According to r2SCAN+rVV10, cubic magnesium telluride (No. 205) has a volume per atom of 31 Å^3/atom. When MgTe (P63mc) is measured, the volume is 32.42 Å³/atom (diffraction).

According to r2SCAN meta-GGA, tetragonal Pd₅AgSe (No. 123) has a bulk modulus B0 of 147 GPa.

At the r2SCAN meta-GGA level, trigonal Ti₂HgN (No. 164) shows a crystallographic density Dx of 8.96 g/cm^3, a formation energy with respect to competing phases of 56 meV/atom, a cohesion energy of 4.74 eV atom⁻¹ and an electronic DOS g(EF) of 0.50 per eV per atom.

At the r2SCAN meta-GGA level, Bi2MgO6 (P321) shows a volume per atom of 13 Å^3/atom.

According to r2SCAN+rVV10, the tetragonal AcNbO₄ (101) surface (No. 88) has a surface energy per unit area of 1.2 J/m².

At the r2SCAN+rVV10 level, tetragonal Zn₃CrO₆ (No. 113) shows a volume per atom of 13 Å^3/atom.

At the r2SCAN meta-GGA level, triclinic AlPaBr₈ (No. 1) shows a volume per atom of 36 Å^3/atom.

At the r2SCAN meta-GGA level, Ca2Cd2P2Se (R-3m) shows a bulk modulus B0 of 59 GPa.

At the r2SCAN meta-GGA level, rhombohedral CeScSb₂ (No. 166) shows a ΔEf of -1.2 eV atom⁻¹.

According to r2SCAN meta-GGA, hexagonal Cs₂Zr₂₇Bi₁₈N₁₈ (No. 187) (remark: with most of the surface rearranged) has an elongation ratio of the Wulff shape of 1, a flatness of the Wulff polyhedron of 4.93, a percentage of total facet area from the dominant form in the equilibrium morphology of 73 %, an average surface energy γ_avg of the Wulff particle of 0.27 J/m² and a formation energy of a 5 nm nanoparticle of -1.093 eV atom⁻¹.

At the HSE06 hybrid DFT level, monoclinic AcSiSe₃ (No. 14) shows a computed minimum vertical gap between the valence and conduction bands of 3.41 eV and a computed band-gap energy (incl. SOC) of 3.21 eV.

At the r2SCAN+rVV10 level, the orthorhombic Na₂Sr₅Ca₄Sn₃O₄ (010) surface (No. 65) shows a surface energy per unit area of 1.0 J/m².

According to r2SCAN meta-GGA, the (31-1) surface of Fe3Pd4 (C2/m) has a surface energy per unit area of 1.6 J/m².

According to r2SCAN meta-GGA, trigonal InAl₂F₉ (No. 150) has a crystallographic density Dx of 3.84 g/cm^3, a formation energy with respect to competing phases of 28 meV/atom and a cohesion energy of 4.94 eV atom⁻¹.

According to r2SCAN meta-GGA, tetragonal HoWO₄Cl (No. 129) has a ΔEf of -2.8 eV atom⁻¹.

At the r2SCAN meta-GGA level, tetragonal Mn₄AlSb₄ (No. 87) (element: Li) shows a mean binding energy of lithium atoms in the host's interstices of 0.90 eV, an average Li intercalation voltage of 0.90 V, a volumetric strain ΔV/V0 due to filling with Li of 4.5 % and a decomposition energy after filling with lithium (negative if stable) of 118 meV/atom.

According to r2SCAN meta-GGA, tetragonal BaSrAlTaO₆ (No. 129) has a shear modulus G of 111 GPa and an E of 276 GPa.

According to DD-RSH-CAM, MgAl2O4 spinel (Fd-3m) has a computed band-gap energy of 9.3 eV.

According to r2SCAN+rVV10, monoclinic arsenic tritelluride (No. 14) has a shear modulus G of 13 GPa and an E of 31 GPa.

According to r2SCAN meta-GGA, the orthorhombic RhIrO₄ (010) surface (No. 65) has a surface energy per unit area of 1.4 J/m².

According to PBEsol against the same structure, hexagonal Li₂In (No. 191) (compare: structure) has a PBEsol energy above the lower-energy polymorph reported for this attempt of 21 meV/atom.

At the r2SCAN+D4 level, monoclinic Cd₂SF₂ (No. 9) shows a ΔEf of -1.7 eV atom⁻¹.

According to r2SCAN+D4, claudetite (arsenic(III) oxide) (No. 14) has a magnetization M of 0.0 μ_B/atom.

According to HSE06+MBD-FI (on r2SCAN+rVV10's structures), monoclinic bismuth disulfide (No. 12) (scheme: MBD-FI, parts: layers) has an interlayer binding energy (HSE06+MBD-FI) of 31.2 meV Å⁻².

According to an optimally tuned hybrid, orthorhombic Li₂BeO₂ (No. 33) has a computed band-gap energy of 9.6 eV.

According to r2SCAN+rVV10, monoclinic Ca₃Mg₅F₁₆ (No. 15) has a bulk modulus B0 of 96 GPa.

According to r2SCANh, monoclinic Sr₅Cu₁₂SnSi₆Se₂₄ (No. 5) has a magnetization M of 0.0 μ_B/atom.

At the an optimally tuned hybrid with spin-orbit coupling level, rock-salt barium oxide (No. 225) shows a computed band-gap energy of 4.0 eV. Measurements on BaO (Fm-3m) find a band gap of 4.2 eV (single crystal).

According to r2SCAN meta-GGA, Sr4AuAsS2 (I4/mmm) has a volume per atom of 30 Å^3/atom.

According to HSE06 hybrid DFT, orthorhombic Y₂(CN₂)NCl (No. 65) has a computed minimum vertical gap between the valence and conduction bands of 3.74 eV and a computed band-gap energy (incl. SOC) of 2.99 eV.

According to DFT (PBEsol), orthorhombic Ba₂La₂GeS₃ (No. 51) has a shear modulus G of 31 GPa and an E of 79 GPa.

According to r2SCAN+rVV10, the tetragonal InAlTe₂ (310) surface (No. 140) has a surface energy per unit area of 0.3 J/m².